Simulation summary

r2SCAN+SOC predicts that Ca₂MnS₃ (space group P3̄m1, #164) (remark: not the ground state) has a net spin moment of 0.83 μ_B/atom.
PET-MAD-S 1.6 (machine-learned potential) predicts that Y₄Ag₄Se₃STe₄ (space group Pm, #6) has an enthalpy of formation of -1.30 eV/atom.
PBEsol gives Ti2Cr2C3 (space group R-3m) a density of states within about 0.2 eV of the Fermi energy of 0.744 states/eV per atom.
r2SCAN gives Ta2Mo5 (space group I4/mmm) an enthalpy of formation of -0.15 eV/atom.
PET-OMat-S+D3(BJ) (machine-learned potential) predicts that C₆H₅ClN₂ (space group P1̄, #2) has a softest optical mode frequency at q = 0 (negative if unstable) of 53.34 cm^-1.
r2SCAN+rVV10 predicts that B1 InP has a volume of 20.5 Å3/atom. Experiment gives InP (F-43m) a volume of 25.27 Å³/atom (diffraction).
r2SCAN gives GdC₂ (space group C2/m, #12) a net spin moment of 2.33 μ_B/atom.
PBEsol predicts that Mn₃Pt (space group P6₃/mmc, #194) has an enthalpy of formation of -0.24 eV/atom.
PBEsol gives ScGaF₆ (space group R3̄, #148) a softest optical mode frequency at q = 0 (negative if unstable) of 76.49 cm^-1, a mean high-frequency relative permittivity of 2.276, an isotropically averaged refractive index n(λ → ∞) of 1.509 and a linear birefringence (e-ray index minus o-ray index) of 0.006.
TASK gives PbSiO₄ (space group F4̄3m, #216) (on the lattice of SnSiO4) a computed energy gap of 3.51 eV.
r2SCAN gives La2AgAuO4 (space group P-1) (+1% uniaxial strain along [010]) (remark: doubtful) a direction-averaged hole mass mh (harmonic mean) of 0.853 m0.
GFN1-xTB (tight binding) predicts that Ga₂Al₂NP₃ (space group P3m1, #156) has a G_Hill of 35.02 GPa, a VRH Young's modulus of 90.60 GPa, a C11 of 126.7 GPa, a C12 of 55.23 GPa, a C13 of 39.04 GPa and a C33 of 138.4 GPa.
r2SCAN gives Hf3Ta2RuN6 (space group P3m1) a volume of 11.2 Å3/atom.
PET-OMat-S (machine-learned potential) gives Ti₃RuCoCu (space group I4/mmm, #139) (-0.75% biaxial strain in the (001) plane) a volume of 14.1 Å3/atom.
r2SCAN predicts that PdNi₄Cu₄In₃ (space group P3m1, #156) (at 3 GPa) has a volume of 13.3 Å3/atom.
PET-OMAD-S (machine-learned potential) gives Zr₅NbSi₄ (space group P4/m, #83) (remark: without LO-TO splitting) a highest Γ-point phonon frequency of 402 cm^-1.
r2SCAN+SOC predicts that AgPd₂Zn (space group P4/mmm, #123) (started as P4/mmm) has an enthalpy of formation of -0.38 eV/atom.
PBEsol predicts that IrCo4NiGa2 (space group R-3m) has an enthalpy of formation of -0.07 eV/atom.
rVV10 predicts that C₂₄H₁₅AsF₆O₈S₈ (space group P1̄, #2) has an enthalpy of formation of -0.48 eV/atom.
MS0 predicts that Sc₅MnPd₄ (space group P4/mmm, #123) has a volume of 18.2 Å3/atom.
LDA predicts that W5Mn3 (space group I4/mmm) has a density of states within about 0.2 eV of the Fermi energy of 1.151 states/eV per atom, an electron spin polarization in an energy window around EF of 17.77 % and a max. atomic spin moment ms of 0.546 μB.
HSE06+D3 predicts that SiSe₂ (space group Ibam, #72) (+1.5% uniaxial strain along [100]) has a computed smallest direct gap of 3.214 eV and a direction-averaged hole mass mh (harmonic mean) of 1.447 m0.
r2SCAN+rVV10 gives NiGeO3 (space group R-3) (R-3 order with 62% unlike pairs) (remark: not the ground state; doubtful: it includes the strain energy of another functional's geometry) an enthalpy of formation of -1.47 eV/atom.
PBEsol predicts that MgSnCl6 (space group P312) has a G_Hill of 19.00 GPa, a VRH Young's modulus of 48.22 GPa, a C11 of 57.19 GPa, a C12 of 21.74 GPa and a C13 of 22.64 GPa.